[PET-MAD-S 1.6 (machine-learned potential)] Sn5S2Se2Te (space group R3m): volume = 27.8 Å³/atom
[HSE06+D3(BJ)] TiSnS2Se2 (space group Pm), at a pressure of 2 GPa: volume = 20.6 Å³/atom
[hybrid DFT (HSE06)] Mg2GaBiO6 (space group R3), -1.5% biaxial strain in the (10-10) plane: volume = 10.7 Å³/atom
[hybrid DFT (HSE06)] MnNi2Al (space group Fm-3m) (remark: doubtful): volume = 12.5 Å³/atom
[DFT (r2SCAN)] CsH2I (space group Pmmn): volume = 31.7 Å³/atom
[vdW-DF2] YBS3 (space group C2/m), ε_biax = +2.25% in the (001) plane: volume = 20.2 Å³/atom
[PET-OMAD-S (machine-learned potential)] MgCd3Hg2Te6 (space group P3m1): volume = 34.2 Å³/atom
[DFT (r2SCAN)] LaZrN2I (space group P2_1/m), at a pressure of 2 GPa: volume = 22.8 Å³/atom
[DFT (PBEsol)] Be2SnSiP4 (space group I-4): volume = 17.9 Å³/atom
[DFT (PBEsol)] Zr2AuCd (space group P4mm): volume = 20.1 Å³/atom
[GFN1-xTB (tight binding)] Ga4CO4 (space group I-4): volume = 14.1 Å³/atom
[hybrid DFT (HSE06)] NaPtAgGe2 (space group I-4m2): volume = 19.6 Å³/atom
[SevenNet-l3i5 (machine-learned potential)] La2Rh4NiPdB2 (space group I4/mmm): volume = 15.6 Å³/atom
[DFT (r2SCAN)] In2BNP2 (space group Cm): volume = 17.1 Å³/atom
[r2SCAN+SOC] HfCu3S4 (space group P-43m): volume = 21.2 Å³/atom
[r2SCAN+D3(BJ)] Cu2ZnBr4 (space group I-42m): volume = 24.6 Å³/atom
[DFT (r2SCAN)] Ta3Mo2Co (space group P4/mmm): volume = 15.8 Å³/atom
[DFT (PBEsol)] Zr2Ir (space group I4/mcm): volume = 19.7 Å³/atom
[DFT (r2SCAN)] Ba4MgZn3Al2 (space group Cm): volume = 31.3 Å³/atom
[SevenNet-l3i5 (machine-learned potential)] Zr6PtBi2 (space group P-62m): volume = 23.1 Å³/atom
[DFT (r2SCAN)] Mo2RhPt (space group P4/mmm): volume = 14.9 Å³/atom
[DFT (r2SCAN)] Cd3Y6Al2In (space group Immm): volume = 25.3 Å³/atom
[r2SCAN+D3(BJ)] Zr2Te4SeS (space group Pm): volume = 27.1 Å³/atom
[DFT (r2SCAN)] CuAgZnTiS4 (space group I-4): volume = 20.2 Å³/atom
[DFT (PBEsol)] BaCu4As2 (space group Cmmm), ε_biax = +1.2% in the (100) plane: volume = 18.0 Å³/atom; vs lab value: unstrained BaCu4As2 (R-3m): volume = 18.09 Å³/atom (diffraction)
[r2SCAN+rVV10] Zr6Cr3NiIr2 (space group Cmmm): volume = 17.2 Å³/atom
[r2SCAN+D3(BJ)-ATM] Zr2Ta2Rh (space group I4/mmm): volume = 18.5 Å³/atom
[PET-MAD-S 1.6 (machine-learned potential)] Sr4SnSe5 (space group R-3m): volume = 30.3 Å³/atom
[optPBE-vdW] HfCuCd (space group P4/nmm): volume = 19.2 Å³/atom
[r2SCAN+rVV10] Ca2Mg3Pd2 (space group C2/m), ε_biax = +2% in the (001) plane: volume = 23.0 Å³/atom
[r2SCAN+SOC] HfV3P2 (space group I4mm), ε_biax = +1.5% in the (110) plane: volume = 14.3 Å³/atom
[r2SCAN+rVV10] RuAl5 (space group I4/mcm): volume = 16.4 Å³/atom